Computed values

triclinic Ir3PdCa6Sr4 (P1) by PET-MAD-S 1.6 (machine-learned potential) → volume per atom 30.0 Å3/atom
triclinic Zr3Hf2Se10 (P-1), As substituting for Se (site 3 of 5), substituted fraction x = 1/20 by rVV10 → ΔE_sub 1.84 eV
tetragonal GaNa3I4(100) surface (I4/mmm), d_slab = 16.0 Å by HSE12 → conduction band minimum below the vacuum level 2.20 eV
MgYSc4Se8 (R3m), neutral Sc vacancy (4-fold site), 28-atom cell, from the pure elements by GGA-PBEsol → energy of formation 2.77 eV
monoclinic Ir4SrBa3 (Pm) by PET-OMat-S (machine-learned potential) → enthalpy of formation -0.22 eV/atom
tetragonal Nb2TaSi2 (P4/mbm) by GGA-PBEsol → DOS near E_F (about ±0.2 eV) 0.615 states/eV per atom, Hill-averaged shear modulus G_H 125.2 GPa, Young's modulus (Voigt–Reuss–Hill average) 313.8 GPa, elastic stiffness constant C11 380.0 GPa, elastic stiffness constant C12 145.8 GPa, elastic stiffness constant C13 137.8 GPa
SrCaAg2As2 (P-3m1), (11-20) surface, 11.1 Å film by r2SCAN+rVV10 → conduction band minimum below the vacuum level 3.63 eV
tetragonal Ir9Ta2Zr (P4/mmm), neutral antisite Ir on the Ta sublattice, 24-site supercell by GGA-PBEsol → DOS near E_F (about ±0.4 eV) 0.636 states/eV per atom
monoclinic Al2Ga3P5(100) surface (C2), d_slab = 4.3 Å by r2SCAN+D3(BJ) → VBM depth below vacuum 5.21 eV
tetragonal Cu2AuMg (P4/mmm), neutral Mg vacancy defect, 32-site supercell by r²SCAN → DOS near E_F (about ±0.4 eV) 0.300 states/eV per atom
tetragonal CuBaAs(100) surface (I4_1md), d_slab = 11.0 Å by r2SCAN+D3(BJ)+SOC (remark: doubtful: it includes the strain energy of another functional's geometry) → surface energy σ 1.09 J/m2
cubic Zn2AgZr (Fm-3m) by rev-vdW-DF2 (remark: doubtful: it includes the strain energy of another functional's geometry) → enthalpy of formation -0.19 eV/atom
orthorhombic CoHfSi (Pnma), Mo substituting for Co, substituted fraction x = 1/8 by r²SCAN → ΔE_sub 1.30 eV
Ca6SeS5 (C2/m) by r²SCAN (remark: doubtful) → electron effective mass 0.42 m₀
tetragonal Zr2N2O(100) surface (I4/mmm), d_slab = 12.0 Å by HSE → calculated VBM–CBM gap 3.10 eV
tetragonal InAgAu (I4mm) by r²SCAN → DOS near E_F (about ±0.2 eV) 0.244 states/eV per atom
trigonal V2KBr6 (P-31m) by r²SCAN → DOS near E_F (about ±0.4 eV) 0.605 states/eV per atom, spin polarization around the Fermi energy 100 %, maximum local spin moment 2.345 μB
orthorhombic GaNb3C (Cmcm) by r²SCAN → enthalpy of formation -0.61 eV/atom
hexagonal InPt2Ba (P6_3/mmc) by GGA-PBEsol (remark: doubtful) → DOS near E_F (about ±0.4 eV) 0.401 states/eV per atom
tetragonal GaInTi2(110) surface (P4/mmm), d_slab = 8.1 Å by GGA-PBEsol → surface energy σ 1.54 J/m2
monoclinic TeSO4 (Cc), neutral Li at an interstitial site, 24-site supercell by HSE (remark: doubtful: the result may have an error that comes from the set-up or the analysis) → maximum local spin moment 0.230 μB
trigonal Hf3S4Te2 (P-3m1) by DFT-LDA → DOS near E_F (about ±0.4 eV) 0.235 states/eV per atom
CuPS3 (P42/mnm) by r²SCAN → cell parameter a 5.319 Å, c-axis length 14.90 Å; vs experiment: a = 5.256, c = 15.066 Å (X-ray diffraction)
3R-tantalum diselenide, Bi substituting for Ta, 25% Bi-doped by rVV10 → DOS near E_F (about ±0.4 eV) 0.411 states/eV per atom